compound  symmetry  experiment  method  Voigt–Reuss–Hill shear modulus [GPa]  Hill Young's modulus E_H [GPa]  C11 [GPa]  C12 [GPa]  C44 [GPa]  VRH Poisson's ratio
rock-salt InP  Fm-3m  InP (F-43m): shear modulus 34 GPa, Poisson's ratio 0.292 (isotropic average of measured elastic constants); InP (zincblende, F-43m): Young's modulus 92 GPa (single crystal, 300 K, any direction within (111) plane, derived from measured elastic constants, ultrasound velocity)  SevenNet-l3i5 (machine-learned potential)  26.29  70.66  123.9  50.99  21.08  0.344